When Zr2SrBaO6 [Imm2, orthorhombic] (+2% uniaxial deformation along [100]) is calculated with r2SCAN meta-GGA, the atomic volume is 14.6 A^3/atom.
When PtHfGe [Pnma, orthorhombic] ((010)-plane biaxial strain: +1%) is calculated with MACE-MPA-0 (machine-learned potential), the atomic volume is 17.2 A^3/atom.
When ZrMo2O8 [P-3m1] (at 4.5 GPa) is calculated with SCAN+rVV10, the atomic volume is 12.6 A^3/atom. In the lab, ZrMo2O8 (C2/c) at ambient pressure shows a volume of 13.00 Å³/atom (diffraction).
We ran r²SCAN-L on L12 SnPt3 (-1% uniaxial deformation along [111]) and found that its atomic volume is 16.7 A^3/atom. Experimentally, unstrained SnPt3 (Pm-3m) has a volume of 16.00 Å³/atom (diffraction).
We ran vdW-DF-C09 on C34H42N6NiS4 [P-1, triclinic] (at a pressure of 3 GPa) (remark: doubtful: the cell isn't fully relaxed) and found that its atomic volume is 8.1 A^3/atom. Measurements on C34H42N6NiS4 (P-1) at ambient pressure find a volume of 10.96 Å³/atom (296 K, diffraction).
When Ba2Zn2PBiO [Cm, monoclinic] is calculated with r2SCAN meta-GGA, the atomic volume is 24.5 A^3/atom.
When MoTa [C2/m, monoclinic] is calculated with r2SCAN meta-GGA, the atomic volume is 16.7 A^3/atom.
When ordered Si0.5Sn0.5 [P6_3mc, hexagonal] is calculated with DFT-LDA, the atomic volume is 26.7 A^3/atom.
We ran BEEF-vdW on Cd2Ca6N [Fm-3m, cubic] ((111)-plane biaxial strain: -0.5%) and found that its atomic volume is 29.4 A^3/atom.
When Ta5CN4 [R-3m, rhombohedral] is calculated with r2SCAN meta-GGA, the atomic volume is 10.8 A^3/atom.
We ran PET-OMat-S (machine-learned potential) on SnIn2MnO6 [R3, rhombohedral] ((10-10)-plane biaxial strain: +1.5%) and found that its atomic volume is 13.1 A^3/atom.
We ran MACE-MPA-0 (machine-learned potential) on BiNiNd [F-43m, cubic] and found that its atomic volume is 24.2 A^3/atom.